Computed values

We ran LDA on intermetallic TaMoW2 [Fm-3m, #225] and found that its formation energy per atom is -0.09 eV atom⁻¹.
We ran PBEsol on Na2Ca2PAs [P4mm, #99] and found that its conduction-band effective mass is 0.22 m_0.
When YInOSe2 [P4/nmm, #129] is calculated with HSE06, the softest optical mode frequency at q = 0 (negative if unstable) is 16.89 cm⁻¹.
We ran r2SCAN on Mg2Cd4S3Se3 [P3m1, #156] (at 3 GPa) and found that its softest optical mode frequency at q = 0 (negative if unstable) is 21.82 cm⁻¹, its ⟨ε_∞⟩ is 5.167 and its polarization-averaged long-wavelength refractive index is 2.273.
We ran r2SCAN on intermetallic MnW3V8 [P-4m2, #115] and found that its magnetic moment per atom is 0.20 μB per atom.
We ran HSE06 on In2Al3As3P2 [Imm2, #44] (at 2 GPa) and found that its computed direct gap E_g,dir is 1.937 eV.
When unstrained Ti2Pd (I4/mmm) is measured, the volume is 16.00 Å³/atom (diffraction). When MoSi2-type Ti2Pd [I4/mmm] (-2.25% uniaxial strain along [100]) is calculated with r2SCAN+SOC, the average volume per atom is 15.8 Å^3/atom.
When the thallium lithium magnesium oxide TlLiMg3O4 [Cm, #8] is calculated with HSE06+BSE, the lowest direct exciton binding energy is 0.397 eV, the energy of the lowest optically active exciton is 3.469 eV and the refractive index n at 589 nm with electron-hole interaction is 2.252.
We ran LDA on intermetallic Hf3Ga [Pm-3n, #223] and found that its average volume per atom is 18.9 Å^3/atom.
We ran PET-OMAD-S (machine-learned potential) on intermetallic Mg2Y3Sc [P4/mmm, #123] (-1.5% uniaxial strain along [100]) and found that its energy relative to the unstrained structure is 0.343 meV/atom and its uniaxial stress (tension positive) is -0.194 GPa.
We ran HISS+SOC on V4MgC2Sb [P-6m2] and found that its density of states N(E) averaged over approximately E_F ± 0.2 eV is 0.444 states/eV per atom.
We ran r2SCAN on MnPt8 [I4/mmm] and found that its lattice parameter along the a axis is 8.334 Å, its cell length c is 3.923 Å, its density is 19.70 g/cm³, its mean distance to the closest neighbouring atom is 2.738 Å, its shortest Pt–X distance (X in the first shell) is 2.724 Å and its longest Pt bond length in the first coordination shell is 2.837 Å.
We ran PBEsol on Ba3Ti2S6 [I4/mmm] and found that its computed bandgap is 0.00 eV.
We ran HSE06 on GeSi3C3Sn [Amm2, #38] and found that its average volume per atom is 13.9 Å^3/atom.
When SiF4 [I-43m, #217] is calculated with PBEsol+D3(BJ), the computed direct gap E_g,dir is 8.362 eV.
We ran HSE06 on TiMo3CN3 [Pm-3m, #221] and found that its average volume per atom is 9.8 Å^3/atom.
We ran optB88-vdW on the tantalum niobium boride TaNbB4 [Pmma, #51] (2 + 2 superlattice) and found that its computed bandgap is 0.00 eV.
We ran r2SCAN on CaAl2C2 [P-3m1] (at 8 GPa) (remark: without LO-TO splitting) and found that its highest-frequency Γ mode without LO–TO splitting is 643 cm⁻¹.
We ran PBEsol on the barium zinc fluoride Ba2ZnF6 [P-3m1, #164] and found that its static dielectric constant is 16.2.
When La2ScAu [P4mm] is calculated with PET-OMat-S (machine-learned potential), the average volume per atom is 28.3 Å^3/atom.
We ran r2SCAN on Na2SrSbF [P4/mmm] and found that its computed bandgap is 1.27 eV.
When the cobalt platinum silicide CoPtSi4 [P4/mmm, #123] is calculated with LAK, the average volume per atom is 14.2 Å^3/atom.
When CsPdCl3 [C2/m] is calculated with PBEsol, the softest optical mode frequency at q = 0 (negative if unstable) is 24.58 cm⁻¹, the ⟨ε_∞⟩ is 3.278 and the polarization-averaged long-wavelength refractive index is 1.811.
We ran PBEsol on GaAl3Sb3As [R3m] (remark: doubtful: the gap is so narrow that the bands may be inverted) and found that its hole conductivity effective mass (directional harmonic mean) is 0.108 m_0.
We ran HSE06 on PbZn3TeSe3 [Pm, #6] and found that its computed direct gap E_g,dir is 2.331 eV.
When intermetallic PdAuZn [Cm, #8] (-1.5% biaxial strain in the (001) plane) is calculated with r2SCAN, the computed bandgap is 0.00 eV.
We ran TM on intermetallic VAg [P4/nmm, #129] (remark: doubtful) and found that its avg. Fermi velocity v_F is 3.296 10⁵ m/s.
When Si5C2Ge3 [R3m, #160] is calculated with MACE-MPA-0 (machine-learned potential) (remark: without LO-TO splitting), the highest-frequency Γ mode without LO–TO splitting is 678 cm⁻¹.
When the zirconium palladium oxide ZrPd2O6 [P-31m, #162] (+0.5% uniaxial strain along [1-100]) is calculated with SevenNet-l3i5 (machine-learned potential), the energy relative to the unstrained structure is 0.169 meV/atom and the uniaxial stress (tension positive) is 0.922 GPa.
When 3R-NbS2 [R3m, #160] (+1.5% shear strain between [11-20] and [0001]) is calculated with GFN1-xTB (tight binding) (remark: doubtful: it relaxed to a cell whose proportions differ from the given one's by over 8%), the softest optical mode frequency at q = 0 (negative if unstable) is 151.2 cm⁻¹.
We ran r2SCAN on intermetallic ScTi3Ag4 [I4mm, #107] (on the lattice of Zr3ScAg4) and found that its density of states N(E) averaged over approximately E_F ± 0.2 eV is 0.761 states/eV per atom.
We ran r2SCAN on intermetallic Ta4MnCo [I422, #97] and found that its average volume per atom is 15.6 Å^3/atom.